Simulation summary

When Al2O3 [R3m] is calculated with DFT-PBEsol, the average volume per atom is 9.1 A^3/atom. As measured, Al2O3 (R-3c) has a volume of 8.47 Å³/atom (diffraction).
We ran PBE+D3(BJ) on Ti2Sn3Se10 [C2/m] and found that its average volume per atom is 23.7 A^3/atom.
We ran PET-OMat-S (machine-learned potential) on Cd [Fm-3m] and found that its average volume per atom is 22.7 A^3/atom. In the lab, Cd (P63/mmc) shows a volume of 21.59 Å³/atom (diffraction).
When SnGeSi2O8 [P1] is calculated with MACE-MPA-0 (machine-learned potential), the average volume per atom is 17.7 A^3/atom.